{"formula": "Al3AsP2", "sg": "P3m1, #156", "xc": "PET-OMAD-S (machine-learned potential)", "volume [Å3/atom]": 21}
{"formula": "Li2Ag", "sg": "P6/mmm", "xc": "PET-OMat-S (machine-learned potential)", "volume [Å3/atom]": 16}
{"formula": "Ba2TiSnO6", "sg": "P4/mmm", "case": "+1% biaxial strain in the (001) plane", "xc": "rigid-ion Morse (force field)", "volume [Å3/atom]": 14}
{"formula": "Co2GePd2Si", "sg": "P3m1, #156", "case": "uniaxially strained by -2.25% along [0001], zero transverse strain", "xc": "PET-OMat-S (machine-learned potential)", "remark": "doubtful: it relaxed to a cell whose proportions differ from the given one's by over 8%", "energy difference ΔE with respect to the unstrained lattice [meV per atom]": 2.214, "σ (uniaxial, tension positive) [GPa]": -2.333}
{"formula": "ordered Sn0.5Ge0.5Te", "sg": "R-3m, #166", "case": "+1.2% (0001) biaxial strain", "xc": "GGA-PBEsol", "remark": "without LO-TO splitting", "highest optical phonon frequency at Γ [cm^-1]": 137}
{"formula": "Na2NiAlF7", "sg": "Imma", "xc": "GGA-PBEsol", "unit-cell edge length a [Å]": 7.028, "b lattice parameter [Å]": 10.03, "c-axis lattice parameter [Å]": 7.347, "density [g/cm3]": 3.393, "mean distance to the closest neighbouring atom [Å]": 1.935, "distance from nickel to the closest atom in its first coordination shell [Å]": 1.971, "lab value": "a = 7.07, b = 10.04, c = 7.31 Å (powder, on the paper's own axes)"}
{"formula": "Al3As2GaP2", "sg": "Pm, #6", "case": "ε_[001] = +1.6%, uniaxial", "xc": "GGA-PBEsol", "remark": "doubtful", "conduction-band effective mass [mₑ]": 0.31}
{"formula": "In2MgS2Se2", "sg": "C2, #5", "xc": "GGA-PBEsol", "ΔHf [eV per atom]": -0.8}
{"formula": "ordered Hf0.25Zr0.75O2", "sg": "P-4m2, #115", "case": "+3% (001) biaxial strain", "xc": "GGA-PBE", "out-of-plane strain ε⊥ for the (001) orientation [%]": -1.026}
{"formula": "ordered Hf0.5Ti0.5O2", "sg": "Pmn2_1, #31", "case": "under 5 GPa pressure", "xc": "PET-OMat-S (machine-learned potential)", "volume [Å3/atom]": 11}
{"formula": "simple cubic Sn", "case": "relaxed from Pm-3m", "xc": "r²SCAN", "unit-cell edge length a [Å]": 3.058, "density [g/cm3]": 6.893, "mean distance to the closest neighbouring atom [Å]": 3.058, "shortest interatomic distance involving Sn [Å]": 3.058, "lab value": "Sn (body-centred tetragonal, I41/amd): density = 7.28 g/cm³"}
{"formula": "MgN2Si", "sg": "R3m, #160", "case": "+3% (0001) biaxial strain", "xc": "LDA", "energy difference ΔE with respect to the unstrained lattice [meV per atom]": 22.73, "mean in-plane stress (negative in compression) [GPa]": 11.01}
{"formula": "delafossite CuO2Sc", "sg": "R-3m, #166", "case": "strained +0.75% in shear between [11-20] and [1-100]", "xc": "GGA-PBEsol", "lowest Γ-point phonon frequency excluding acoustic modes (imaginary reported as negative) [cm^-1]": 131.0, "average ε∞": 6.066, "long-wavelength index of refraction (isotropic average)": 2.463}
{"formula": "ordered PbS0.5Se0.5", "sg": "P4/mmm, #123", "case": "ε_[001] = +1%, uniaxial", "xc": "BLYP", "volume [Å3/atom]": 31}
{"formula": "As2Mg4S", "sg": "P3m1, #156", "xc": "GGA-PBE", "remark": "doubtful: it includes the strain energy of another functional's geometry", "ΔHf [eV per atom]": -0.6}
{"formula": "OZn", "sg": "P4_2/mnm, #136", "case": "under 6 GPa pressure", "xc": "HSE06@PBE", "computed band gap [eV]": 2.7, "lab value": "OZn (phase not stated) at ambient pressure: band gap = 3.37 eV (direct, bulk, approximate)"}
{"formula": "GdFeO3-type BaS3Zr", "xc": "rVV10", "remark": "doubtful: it includes the strain energy of another functional's geometry", "ΔHf [eV per atom]": -2.0}
{"formula": "Ge5Si6Sn", "sg": "Cm, #8", "case": "strained +1.5% in shear between [010] and [100]", "xc": "GGA-PBE", "remark": "doubtful: the gap is so narrow that the bands may be inverted", "conduction-band effective mass [mₑ]": 0.07}
{"formula": "KYSn2O6", "sg": "P4/mmm", "xc": "GGA-PBE", "conduction-band effective mass [mₑ]": 0.20}
{"formula": "WSe3", "sg": "P4/ncc", "xc": "PW91", "remark": "doubtful: it includes the strain energy of another functional's geometry", "ΔHf [eV per atom]": -0.1}
{"formula": "GeN8Si2Sn3", "sg": "Pm, #6", "xc": "PBE+D3", "conduction-band effective mass [mₑ]": 0.24}
{"formula": "antiperovskite Fe3NRh", "xc": "HSEsol", "maximum site-projected spin moment [μB]": 3.117}
{"formula": "PtS4Ti", "sg": "P2/m, #10", "xc": "PET-MAD-S 1.6+D3(BJ) (machine-learned potential)", "GH [GPa]": 24.46, "modulus of elasticity (Hill average) [GPa]": 60.74, "Poisson's ratio from the Hill-averaged bulk and shear moduli": 0.242}
{"formula": "FeB-type HfSi", "sg": "Pnma", "xc": "GGA-PBE", "DOS near EF (about ±0.2 eV) [states/eV per atom]": 0.232}
{"formula": "CaCdCl4", "case": "sheet, +1.5% uniaxial strain in its plane, at right angles to a shortest lattice vector", "xc": "GGA-PBE", "remark": "without LO-TO splitting", "highest optical phonon frequency at Γ [cm^-1]": 267}
{"formula": "PbGe9", "sg": "Imm2", "xc": "SevenNet-l3i5 (machine-learned potential)", "bulk modulus [GPa]": 54}
{"formula": "ordered W0.25Mo0.75S2", "sg": "P6_3/mmc, #194", "xc": "PET-OMat-S+D3(BJ) (machine-learned potential)", "bulk modulus [GPa]": 61}
{"formula": "colquiriite-type CaCrF6Li", "case": "strained +4.5% in shear between [1-100] and [0001]", "xc": "PBEsol+U", "net magnetic moment μ [μ_B/atom]": 0.3}
{"formula": "In3GaAs3P", "sg": "Amm2", "xc": "GGA-PBEsol", "density [g/cm3]": 5.332, "mean distance to the closest neighbouring atom [Å]": 2.505, "unit-cell edge length a [Å]": 4.188, "b lattice parameter [Å]": 8.393, "c-axis lattice parameter [Å]": 11.87, "average nearest-neighbor distance at the 4-coordinate P site [Å]": 2.536}
{"formula": "ordered Pd2Ge0.5Si0.5", "sg": "Pmmn, #59", "case": "under 6 GPa pressure", "xc": "GGA-PBE", "DOS near EF (about ±0.4 eV) [states/eV per atom]": 0.449}
{"formula": "AgAlSb4O12", "sg": "P2/m", "xc": "GGA-PBEsol", "remark": "doubtful: it includes the strain energy of another functional's geometry", "ΔHf [eV per atom]": -1.3}
{"formula": "HgNa2O2", "sg": "I4/mmm, #139", "case": "(001) biaxial strain, ε∥ = +2.4%, ε⊥ = 0", "xc": "GGA-PBE", "computed smallest direct gap [eV]": 1.819}